Computed values

Ti3InN2 [P63/mmc] was studied in HSE06, where its D(E) averaged from about 0.4 eV below to about 0.4 eV above E_F equals 0.417 states/eV per atom.

F5 Sr1 Ti1 [C2/c] (under 4.5 GPa pressure) was studied in PBEsol, where its maximum site-projected spin moment equals 0.723 Bohr magnetons.

Within PBEsol, In5Al2P7 [R3m] is found to have a speed of sound (shear waves, polycrystal) of 2.898 km s⁻¹ and a Debye characteristic temperature from elastic data of 334.1 K.

Within PBEsol, Hg6 S3 Se1 Te2 [P3m1] is found to have a volume of 29 Å³/atom.

Within MS2, P2 Sn1 Zn1 [P-4m2] ((001) plane strained biaxially by +2%, remaining dimensions unchanged) is found to have an energy difference ΔE with respect to the unstrained lattice of 8.392 meV/atom and an average of the two in-plane principal stresses (tension taken as positive) of 3.130 GPa.

Be1 S2 Zn1 [Pmn21] was studied in PBEsol (remark: doubtful), where its m_h* (harmonic average over directions) equals 0.711 m_e.

Ti6HfSiC4 [P-6m2] was studied in PBEsol, where its D(E) averaged from about 0.4 eV below to about 0.4 eV above E_F equals 0.454 states/eV per atom, its shear modulus (VRH average) equals 109.9 GPa, its Young's modulus (Voigt–Reuss–Hill average) equals 272.0 GPa, its elastic stiffness c11 equals 358.9 GPa, its elastic stiffness c12 equals 103.4 GPa and its elastic stiffness c13 equals 84.42 GPa.

Within PBEsol, Al1 Ge1 Si2 [Cm] is found to have an enthalpy of formation of 0.2 eV/atom.

Al2 Br1 Cl1 S2 [Cm] (+1.2% isotropic strain within the (010) plane) was studied in rVV10, where its energy difference ΔE with respect to the unstrained lattice equals 0.582 meV/atom and its average of the two in-plane principal stresses (tension taken as positive) equals 0.384 GPa.

Within r²SCAN, Na3WO3F3 [R3] (-1.2% uniaxial strain along [0001]) is found to have a lattice parameter a of 5.608 Å, a c of 14.42 Å, a density of 4.537 g/cc, a mean NN distance of 2.024 Å, a minimum first-shell distance around W of 1.770 Å and a first-shell W bond distance (max.) of 1.770 Å.

Within BEEF-vdW, Hf1 O7 Si2 V1 [C2] (under 1.5 GPa pressure) is found to have a computed band-gap energy of 1.5 eV.

Cu1 Ga1 Rh2 [Fm-3m] was studied in TM, where its volume equals 13 Å³/atom.

Mo3 S6 Te2 Ti1 [P3m1] was studied in rVV10, where its D(E) averaged from about 0.4 eV below to about 0.4 eV above E_F equals 0.213 states/eV per atom.

Within HISS, Ge1 W3 [P4/mmm] is found to have a D(E) averaged from about 0.2 eV below to about 0.2 eV above E_F of 0.476 states/eV per atom and an average band velocity magnitude at E_F of 6.021 10⁵ m/s.

Within SevenNet-l3i5 (machine-learned potential), La2 Mg1 O2 [I4/mmm] is found to have an elastic stiffness c44 of 13.91 GPa, a ν_H of 0.382, a longitudinal wave speed c_L in a polycrystal of 3.678 km s⁻¹, a speed of sound (shear waves, polycrystal) of 1.607 km s⁻¹ and a Debye characteristic temperature from elastic data of 186.2 K.

As3 Ga1 In4 Sb2 [R3m] (+1.5% isotropic strain within the (11-20) plane) was studied in SOGGA (remark: without LO-TO splitting), where its highest-frequency Γ mode without LO–TO splitting equals 213 cm⁻¹.

HgZn2Te3 [Imm2] was studied in PET-OMAD-S+D3(BJ) (machine-learned potential), where its lowest zone-center optical phonon frequency (negative if imaginary) equals 26.51 cm⁻¹, its κ_l,avg (300 K) equals 1.885 W m⁻¹ K⁻¹ and its isotopically pure lattice thermal conductivity κ_pure at room temperature, averaged over x, y and z equals 1.902 W m⁻¹ K⁻¹.

Within PET-OMAD-S+D3(BJ) (machine-learned potential), Al2 B2 Ga1 N5 [I-4m2] is found to have a volume of 9 Å³/atom.

CdO [P63/m] was studied in B1WC, where its computed band-gap energy equals 1.4 eV. As measured, CdO (Fm-3m) has a band gap of 0.84 eV (100 K, thermoreflectance).

Within PET-MAD-S 1.6+D3(BJ) (machine-learned potential), Ba2 O6 Sc1 Ta1 [Amm2] is found to have a shear modulus (VRH average) of 82.99 GPa, a Young's modulus (Voigt–Reuss–Hill average) of 205.1 GPa, a ν_H of 0.236, a longitudinal wave speed c_L in a polycrystal of 5.809 km s⁻¹, a speed of sound (shear waves, polycrystal) of 3.415 km s⁻¹ and a Debye characteristic temperature from elastic data of 468.5 K.

Cd5 Se5 Sn1 Te1 [P3m1] was studied in TPSS (remark: doubtful: it includes the strain energy of another functional's geometry), where its enthalpy of formation equals -0.5 eV/atom.

P2 S1 Se5 Zn2 [P1] was studied in r²SCAN+D3(BJ), where its enthalpy of formation equals -0.4 eV/atom.

Within MACE-MPA-0 (machine-learned potential), YTiNO2 [I212121] is found to have a lowest zone-center optical phonon frequency (negative if imaginary) of 37.26 cm⁻¹.

Within r²SCAN, Br6 K1 Na1 Pb2 [R3] (uniaxial strain ε = +0.8% along [1-100]) is found to have a volume of 36 Å³/atom.